With r2SCAN, we obtain for SnRh$_2$K (space group P6$_3$/mmc) a density ρ of 5.59 g/cm3, a signed distance to the hull of all other phases (positive above) of 235 meV atom⁻¹, a cohesive energy of 3.80 eV atom⁻¹ and a density of states at the Fermi energy of 0.79 per eV per atom.
Calculations on Cd$_4$HgS$_5$ (space group I$\bar{4}$) with HSE06 yield an E$_f$ of -0.67 eV atom⁻¹.
Calculations on a GaBe$_2$CuTe$_4$(101) slab (space group I$\bar{4}$2m) with r2SCAN yield a γ$_{surf}$ of 0.51 J/m2.
Calculations on an AuScGe(10$\bar{1}$3) slab (space group P6$_3$mc) with PBEsol yield a γ$_{surf}$ of 1.37 J/m2.
Calculations on an In$_3$Rh$_4$Nd$_2$(100) slab (space group Cmce) with r2SCAN yield a work function of 3.56 eV.
Calculations on the (101) surface of K2TeSe3 (space group P21/c) with r2SCAN+rVV10 yield a γ$_{surf}$ of 0.23 J/m2.
Calculations on AuCaSrN (space group Cmcm) with r2SCAN yield an average volume per atom of 21.6 Å3/atom.
Calculations on a Cs$_3$P$_2$I$_9$(0001) slab (space group P$\bar{3}$m1) with r2SCAN+rVV10 yield a VBM depth below vacuum of 5.49 eV.
Experimentally, Mn3AlC (Pm-3m) has a saturation moment per atom of 0.726 μB (powder, 77 K, Faraday balance). With r2SCAN, we obtain for Mn3AlC (space group Pm-3m) a magnetic moment per atom of 0.00 Bohr magnetons per atom.
With HSE06, we obtain for Bi2MgO5 (space group Pbca) a magnetic moment per atom of 0.00 Bohr magnetons per atom.
With r2SCAN, we obtain for a GaMg$_2$AgTe$_4$(101) slab (space group I$\bar{4}$) a γ$_{surf}$ of 0.42 J/m2.
With the study of a defect in DD-RSH-CAM (with r2SCAN+rVV10's lattice and size correction), we obtain for an O vacancy in anti-Ruddlesden–Popper Bi$_2$Ca$_4$O a depth of the defect donor level below the conduction band edge (DD-RSH-CAM functional) of 0.68 eV and a DD-RSH-CAM depth of the defect's deepest level from the nearer band edge of 0.68 eV.
Calculations on Hf$_2$AcN$_3$ (space group Immm) with r2SCAN yield a modulus of rigidity (G) of 108 GPa and an elastic modulus of 273 GPa.
Calculations on NbTi$_2$O$_6$ (space group P4$_2$/mnm) with r2SCAN yield a bulk modulus B$_0$ of 227 GPa.
Calculations on a neutral Se vacancy in ZnCdSe$_2$ (space group P$\bar{4}$m2) (Se-rich growth conditions) with HSE06 yield a defect formation enthalpy ΔH$_f$ of 3.05 eV.
Calculations on Pd$_4$Sc$_5$Si$_6$ (space group Immm) with r2SCAN yield a density ρ of 5.46 g/cm3, a signed distance to the hull of all other phases (positive above) of -55 meV atom⁻¹, a cohesive energy of 5.30 eV atom⁻¹ and a density of states at the Fermi energy of 0.30 per eV per atom.
With r2SCAN, we obtain for a NbHoB$_4$(0001) slab (space group P6/mmm) a molecular NH$_3$ adsorption energy (DFT, r2SCAN) of -1.09 eV.
With HSE06, we obtain for SnV4O12 (space group P2/c) a calculated VBM–CBM gap of 4.05 eV.
Calculations on TiP-type zirconium monoarsenide (space group P6$_3$/mmc) with r2SCAN+rVV10 yield a bulk modulus B$_0$ of 129 GPa.
With r2SCAN, we obtain for Be$_8$WMg$_7$Si$_{16}$P$_{32}$ (space group I$\bar{4}$) a density ρ of 2.59 g/cm3, a signed distance to the hull of all other phases (positive above) of 95 meV atom⁻¹ and a cohesive energy of 4.03 eV atom⁻¹.
Calculations on Zn$_4$Cr$_3$SbP$_8$O$_{28}$ (space group P1) with r2SCAN+U yield a modulus of rigidity (G) of 38 GPa and an elastic modulus of 98 GPa.
With r2SCAN, we obtain for an AlBa$_3$O$_5$(112) slab (space group I4/mcm) a work function of 3.03 eV.
With DD-r2SCANH with spin-orbit coupling, we obtain for sodium yttrium oxide (space group R$\bar{3}$m) a calculated VBM–CBM gap of 7.60 eV.
Calculations on Cd$_4$Se$_3$S (space group P$\bar{4}$3m) with G0W0 from r2SCAN (with r2SCAN's spin-orbit coupling added) yield a calculated lowest direct G₀W₀ quasiparticle gap including SOC of 1.73 eV and a calculated E$_g$,dir − E$_g$ (G0W0+SOC) of 0.00 eV.
Calculations on Ti$_4$CN$_3$ (space group R$\bar{3}$m) with r2SCAN yield a mean linear thermal expansion coefficient at 300 K within the full quasi-harmonic approximation (r2SCAN) of 7.3 ppm/°C and a r²SCAN fraction of the positive part of CTE(300 K) compensated by modes with γ$_i$ < 0 of 0.00 %.
With HSE06, as a correction to r2SCAN+rVV10, we obtain for a TbOBr(0001) slab (space group R$\bar{3}$m) (remark: 4f levels left out) an ionisation energy calculated with HSE06 of 8.11 eV and an E$_{vac}$ − E$_C$ (HSE06) of 4.52 eV.
Calculations on Tc3NiP4 (space group Pm) with r2SCAN yield a modulus of rigidity (G) of 123 GPa and an elastic modulus of 309 GPa.
With r2SCAN, we obtain for interstitial O in Hf3Ge (space group P42/n) a binding energy of a single interstitial O atom of 4.87 eV, a change in cell volume induced by one extra oxygen atom of 4.8 Å3 and a M$_{tot}$(host cell + one O atom) − M$_{tot}$(host cell) of 0.00 μB.
Calculations on YHfZr2N4 (space group Cmmm) with r2SCAN yield a magnetic moment per atom of 0.00 Bohr magnetons per atom.
Calculations on interstitial P in TaZr$_2$C$_3$ (space group I4/mmm) with r2SCAN (remark: with one C atom pushed out of its site, with the framework broken) yield a binding energy of a single interstitial P atom of -4.26 eV.
Calculations on ZrCo$_2$Si Heusler alloy with r2SCAN yield an E$_f$ of -0.54 eV atom⁻¹.
Calculations on a praseodymium dodecaboride(100) slab (space group Fm$\bar{3}$m) with r2SCAN yield a γ$_{surf}$ of 2.71 J/m2.